With optB86b-vdW, we obtain for rhombohedral Ca₂PbI₆ in R3̄m, no. 166 a volume of 41 Å³ per atom.

Calculations on tetragonal InSnTe₂ in I4₁/amd, no. 141 with r²SCAN yield a volume of 31 Å³ per atom.

With rev-vdW-DF2, we obtain for rhombohedral BiAsTeSe₂ in R3m, no. 160 a volume of 28 Å³ per atom.

With r2SCAN+rVV10, we obtain for monoclinic Tl₄BaI₆ in C2/m, no. 12 a volume of 45 Å³ per atom.

With r2SCAN+rVV10, we obtain for La3CdCl3 in Pm-3m a volume of 32 Å³ per atom.

Calculations on orthorhombic CsAgCl₂ with r2SCAN+rVV10 yield a volume of 29 Å³ per atom. As measured, it has a volume of 29.84 Å³/atom (diffraction).

Calculations on trigonal Bi₃SI₇ in P3m1, no. 156 with r2SCAN+D4 yield a volume of 41 Å³ per atom.

With r2SCAN+rVV10, we obtain for trigonal Sc₂SiCl₂ in P3̄m1, no. 164 a volume of 22 Å³ per atom.

Calculations on monoclinic lithium thiophosphate (Li₃PS₄) in Cm, no. 8 with r²SCAN yield a volume of 20 Å³ per atom.

Calculations on Zr2NCl2 in R-3m with rev-vdW-DF2 yield a volume of 18 Å³ per atom.

Calculations on tetragonal TbPd₂P₂ in I4/mmm, no. 139 with r²SCAN yield a volume of 16 Å³ per atom.

Calculations on stannite Cu2HgSnSe4 in I-42m with HSE06 yield a volume of 25 Å³ per atom. In the lab, Cu2HgSnSe4 (I-42m) shows a volume of 24.25 Å³/atom (diffraction).

With r2SCAN+rVV10, we obtain for tetragonal AgWO₂I₂ in I4̄m2, no. 119 a volume of 24 Å³ per atom.

With r²SCAN, we obtain for cubic Zr₄BN₃ in Pm3̄m, no. 221 a volume of 13 Å³ per atom.

Calculations on orthorhombic tellurium dioxide (TeO₂) in Pbcn, no. 60 with r²SCAN yield a volume of 18 Å³ per atom. Experimentally, TeO2 (P41212) has a volume of 14.70 Å³/atom (diffraction).

Calculations on orthorhombic LiN in Immm, no. 71 with r²SCAN yield a volume of 9 Å³ per atom.